First-principles data

Sr2ZrSnO6 (I4/m), -0.75% equibiaxial strain in (001) by PET-MAD-S 1.6 (machine-learned potential) → cell volume per atom 13.5 Å^3/atom
C54 TiSi2 by SevenNet-l3i5 (machine-learned potential) → cell volume per atom 14.2 Å^3/atom; vs observed: volume = 14.14 Å³/atom (diffraction)
Au3Ag2Cu2Al2 (P3m1), at a pressure of 4.5 GPa by GGA-PBEsol → cell volume per atom 14.8 Å^3/atom
Sn2SiC (R3m) by rVV10 → cell volume per atom 21.4 Å^3/atom
KLaHf2O6 (Fm-3m) by r²SCAN → cell volume per atom 13.9 Å^3/atom
HfWO5 (Pm), +3% biaxial strain in the (100) plane by PET-OMat-S (machine-learned potential) (remark: doubtful) → cell volume per atom 14.8 Å^3/atom
Sb2S3 (C2/m), +1.5% equibiaxial strain in (001) by vdW-DF-C09 → cell volume per atom 23.4 Å^3/atom; vs observed: unstrained Sb2S3 (Pnma): volume = 24.25 Å³/atom (173 K, diffraction)
CdFeTe2 (P-4m2) by MACE-MPA-0 (machine-learned potential) → cell volume per atom 32.4 Å^3/atom
CsMnI3 (P6_3/mmc), +2% equibiaxial strain in (0001) by GGA-PBE → cell volume per atom 43.8 Å^3/atom; vs observed: unstrained CsMnI3 (P63/mmc): volume = 40.42 Å³/atom (diffraction)
GeSi2N4 (I-42d) by GFN1-xTB (tight binding) → cell volume per atom 10.9 Å^3/atom
AlB2-type TaB2 (P6/mmm), -0.75% biaxial strain in the (0001) plane by PET-OMat-S (machine-learned potential) → cell volume per atom 9.1 Å^3/atom; vs observed: unstrained TaB2 (P6/mmm): volume = 8.93 Å³/atom (diffraction)
Al7Te10 (R32), -0.5% equibiaxial strain in (10-10) by GGA-PBEsol → cell volume per atom 31.3 Å^3/atom
matlockite-type BaFCl (P4/nmm), +0.8% biaxial strain in the (001) plane by PET-OMat-S (machine-learned potential) → cell volume per atom 24.5 Å^3/atom; vs observed: unstrained BaFCl (P4/nmm): volume = 23.56 Å³/atom (diffraction)
ordered Si0.5Ge0.5 (P2_1/m), -2.4% equibiaxial strain in (001) by GGA-PBEsol → cell volume per atom 20.8 Å^3/atom
SrAl2Si2 (P-3m1) by GGA-PBEsol → cell volume per atom 22.2 Å^3/atom
NaHgAs (P4/nmm) by GGA-PBEsol → cell volume per atom 23.6 Å^3/atom
KLaCr2O6 (P4/mmm) by MACE-MPA-0 (machine-learned potential) → cell volume per atom 11.9 Å^3/atom
CdPb3Te4 (Pm-3m), +0.8% biaxial strain in the (001) plane by GFN1-xTB (tight binding) → cell volume per atom 30.3 Å^3/atom
SnC (P6_3mc) by r²SCAN → cell volume per atom 16.1 Å^3/atom
AlPO4 (I-4), -1.2% [110] uniaxial strain by MACE-MPA-0 (machine-learned potential) → cell volume per atom 16.2 Å^3/atom; vs observed: unstrained AlPO4 (P3221): volume = 12.88 Å³/atom (298 K, diffraction)
TaSe4 (P4/mcc) by vdW-DF-C09 → cell volume per atom 22.3 Å^3/atom
Co2NiPtCu4 (P4mm) by revTPSS → cell volume per atom 11.5 Å^3/atom
cubic CaTiO3 by GGA-PBE → cell volume per atom 11.7 Å^3/atom; vs observed: CaTiO3 (Pnma): volume = 11.17 Å³/atom (diffraction)
TiTaO4 (Cmmm) by GGA-PBE → cell volume per atom 11.5 Å^3/atom